1. In<sub>2</sub>PtBi<sub>2</sub> [C2/c], +1.2% biaxial strain parallel to (001): GGA-PBE a-axis length 12.21 angstrom, b-axis length 6.644 angstrom, cell length c 6.598 angstrom, density 10.46 g/cm³, average nearest-neighbour interatomic distance 2.874 angstrom, minimum first-shell distance around Bi 2.939 angstrom
2. Al4P2AsSb [P-42m]: PBE+SOC electron effective mass m* 0.20 m_e
3. AlTaO4 [C2/c]: GGA-PBEsol (remark: without LO-TO splitting) highest optical phonon frequency at Γ 801 cm-1
4. AlBNAs [R3m], -0.75% biaxial strain parallel to (0001): GGA-PBE lowest optical-branch frequency at the BZ center (negative for an imaginary mode) 157.2 cm-1
5. Pd<sub>2</sub>Ge [Pnma]: GGA-PBEsol density 10.63 g/cm³, average nearest-neighbour interatomic distance 2.450 angstrom, a-axis length 6.373 angstrom, b-axis length 3.730 angstrom, cell length c 7.503 angstrom, mean Pd-site bond distance (CN = 13) 2.864 angstrom [measured: Pd2Ge (Fe2P type, P-62m): density = 10.69 g/cm³ (X-ray density)]
6. double perovskite Ba2MgWO6 [Fm-3m], +0.8% biaxial strain in the (001) plane: optB88-vdW energy difference ΔE with respect to the unstrained lattice 1.212 meV per atom, mean in-plane normal stress in the tension-positive convention 1.766 GPa
7. Ag<sub>3</sub>Sn [P-6m2]: r²SCAN (remark: doubtful: it includes the strain energy of another functional's geometry) enthalpy of formation 0.17 eV per atom [measured: Ag3Sn (Pmmn): formation enthalpy = -16.8 kJ/mol (298 K)]
8. magnesium germanium arsenide (MgGeAs<sub>2</sub>) [Pna2<sub>1</sub>]: vdW-DF-cx V/N 25.7 Å^3/atom
9. SnO2 [I41/amd], on the lattice of TiO2: GGA-PBEsol lowest optical-branch frequency at the BZ center (negative for an imaginary mode) 81.45 cm-1, mean electronic dielectric constant ε<sub>∞</sub> 3.560, polarization-averaged long-wavelength refractive index 1.887, refractive index difference n<sub>e</sub> − n<sub>o</sub> 0.031 [measured: unstrained SnO2 (P42/mnm): refractive index = 2 (at 589 nm); unstrained SnO2 (cassiterite, P42/mnm): size of the birefringence = 0.1 (single crystal, at 589 nm, natural mineral); unstrained SnO2 (rutile, P42/mnm): electronic permittivity = 3.9]
10. indium(I) chloride (InCl) [Pm-3m]: GW (G0W0 from PBE) computed band-gap energy 2.14 eV
11. GeSi7 [Pmm2]: PET-OMat-S (machine-learned potential) (remark: without LO-TO splitting) highest optical phonon frequency at Γ 498 cm-1
12. CdSnO3 [C2/m], +1.6% biaxial strain in the (100) plane: GGA-PBEsol computed lowest direct bandgap 0.830 eV [measured: unstrained CdSnO3 (Pnma): band gap = 3.0 eV (powder)]
13. Na<sub>2</sub>Li<sub>2</sub>SSe [R3m]: GGA-PBEsol electron effective mass m* 0.29 m_e
14. ScTaCl<sub>8</sub> [P2], +1% biaxial strain parallel to (001): PBE+D3(BJ) lowest optical-branch frequency at the BZ center (negative for an imaginary mode) 40.69 cm-1, mean electronic dielectric constant ε<sub>∞</sub> 3.468
15. gray As [R-3m], -2.4% uniaxial strain along [1-100]: PBE+D3(BJ) V/N 20.7 Å^3/atom [measured: unstrained As (R-3m): volume = 21.33 Å³/atom (78 K, diffraction)]
16. monoclinic lanthanum tantalate, under uniaxial strain of -0.5% in the [010] direction: r²SCAN V/N 13.6 Å^3/atom [measured: unstrained LaTaO4 (P21/c): volume = 13.58 Å³/atom (diffraction)]